Calculated properties

| Crystal | Space group | System | Theory | Bulk modulus [GPa] | experiment |
|---|---|---|---|---|---|
| calcium cyanamide | #12 | - | PET-OMAD-S (machine-learned potential) | 71 | - |
| rocksalt titanium nitride | #225 | - | GGA-PBEsol | 301 | bulk modulus = 292 GPa |
| BaHg | #166 | - | PET-OMAD-S (machine-learned potential) | 27 | - |
| matlockite-type BaFCl | - | under 1.5 GPa pressure | PET-OMAD-S (machine-learned potential) | 53 | BaFCl (P4/nmm) at ambient pressure: bulk modulus = 62 GPa |
| InB$_3$P$_4$ | #215 | - | GGA-PBEsol | 125 | - |
| Li$_2$CuSn | #216 | - | PET-OMAD-S (machine-learned potential) | 56 | - |
| NbMoN2 | Pmm2 | - | PET-OMat-S (machine-learned potential) | 341 | - |
| AlB2-type scandium diboride | #191 | under 20 GPa pressure | PET-OMAD-S (machine-learned potential) | 258 | ScB2 (P6/mmm): bulk modulus = 196 GPa (powder, high-pressure X-ray diffraction) |
| hexagonal lithium iodate | - | - | PET-OMAD-S (machine-learned potential) | 39 | bulk modulus = 33.5 GPa |
| WMoGe$_2$Si$_2$ | #99 | - | r²SCAN | 203 | - |
| Ta$_3$WC$_2$ | #156 | - | r²SCAN | 286 | - |
| TaMo$_2$Pt | #131 | - | EAM (force field) | 244 | - |
| HfNbC$_2$ | #123 | - | GGA-PBEsol | 288 | - |
| wurtzite zinc oxide | #186 | under 6 GPa pressure | GGA-PBEsol | 173 | ZnO (wurtzite, P63mc): bulk modulus = 142.6 GPa (x-ray diffraction under pressure) |
| NbTaW$_2$ | #35 | - | r²SCAN | 246 | - |
| NiRuAl$_2$ | #123 | - | LDA | 209 | - |
| NaCl-type barium sulfide | - | under 1 GPa pressure | GGA-PBEsol | 51 | BaS (Fm-3m): bulk modulus = 55.1 GPa (high-pressure X-ray diffraction) |
| LiIrGa$_2$ | #225 | - | PET-OMAD-S (machine-learned potential) | 128 | - |
| rock-salt SrTe | Fm-3m | - | PET-OMAD-S (machine-learned potential) | 32 | bulk modulus = 40 GPa (powder, high-pressure X-ray diffraction) |
| tantalum phosphide | #43 | - | PET-OMAD-S (machine-learned potential) | 202 | TaP (I41md): bulk modulus = 225 GPa (synchrotron XRD in a diamond anvil cell) |
| NbMoGe4 | P4/mmm | - | GGA-PBEsol | 168 | - |
| SnSi$_3$ | #156 | - | GGA-PBEsol | 73 | - |
| hafnium silicon selenide | #129 | - | PET-OMAD-S (machine-learned potential) | 115 | - |
| ZnHgS$_2$ | #115 | - | GGA-PBEsol | 69 | - |